DFT results

crystal; space group; functional; remark; volume per atom [Å³/atom]; experiment
Y4InSe3; I4/mmm; MS0; -; 25.5; -
GaKTe2; I-42d, No. 122; PET-OMat-S (machine-learned potential); -; 38.1; -
CuAlGe; F-43m; DFT (PBEsol); -; 15.8; -
CoPd; P-6m2, No. 187; PET-OMat-S (machine-learned potential); -; 13.3; -
Se2Ta; R-3m, No. 166; r2SCAN+D3(BJ); -; 22.4; Se2Ta (P63/mmc): volume = 21.75 Å³/atom (diffraction)
PRuSr; P4/nmm, No. 129; DFT (r2SCAN); -; 24.5; -
Ag2Cs3KSb2; Pm, No. 6; r2SCAN+SOC; -; 40.5; -
V3Cu; Cmmm; DFT (PBEsol); -; 12.5; -
AsNi5Te2; I4/mmm, No. 139; rVV10; -; 17.0; -
V4Co5; I4/mmm; DFT (PBEsol); -; 11.1; -
CaO2; Immm, No. 71; DFT (PBEsol); -; 12.5; -
PbPd4Sn; Pmn21, No. 31; PET-MAD-S 1.6 (machine-learned potential); -; 17.5; -
FePtTe4; P2/m, No. 10; SevenNet-0 (machine-learned potential); -; 24.3; -
BiCO3; R-3m, No. 166; HSE06+D3; -; 13.8; -
F6FeMgSn; C2, No. 5; hybrid DFT (HSE06); -; 14.4; -
Ga4InSb5; I-4, No. 82; hybrid DFT (HSE06); -; 30.1; -
CuGeMnNiO6; R3, No. 146; DFT (r2SCAN); not the ground state; 9.6; -
CaOSZn; Pmm2, No. 25; WC; -; 16.8; -
Ca4PBr5; C2/m; DFT (r2SCAN); -; 30.7; -
CaP4Sr2; Fdd2, No. 43; MACE-MPA-0 (machine-learned potential); -; 25.1; -
CrLaN4Y; P21/m, No. 11; DFT (r2SCAN); -; 14.5; -
C4Si2TaZr; P1, No. 1; DFT (PBEsol); -; 12.1; -
Cd6S5Te; C2, No. 5; DFT (PBEsol); -; 26.1; -
AlBGa4N4Sb2; Cm, No. 8; DFT (PBEsol); -; 14.4; -
GeZr2; P-62m, No. 189; DFT (PBEsol); -; 19.8; -
LuO3Y; R-3, No. 148; r2SCAN+SOC; -; 14.1; -
CdS3TeZn3; Imm2, No. 44; hybrid DFT (HSE06); -; 23.4; -
AgCuHPS4; P1, No. 1; DFT (r2SCAN); -; 18.4; -
Ca2Ga3Ni2; C2/m, No. 12; MACE-MPA-0 (machine-learned potential); -; 18.6; -
MoNi3Ru4; Pmm2, No. 25; vdW-DF2; -; 14.1; -
C4Nb4Ti; I4/m, No. 87; vdW-DF3-opt1; -; 12.1; -
Cu2CrS4; I-42m; r2SCAN+rVV10; -; 19.3; -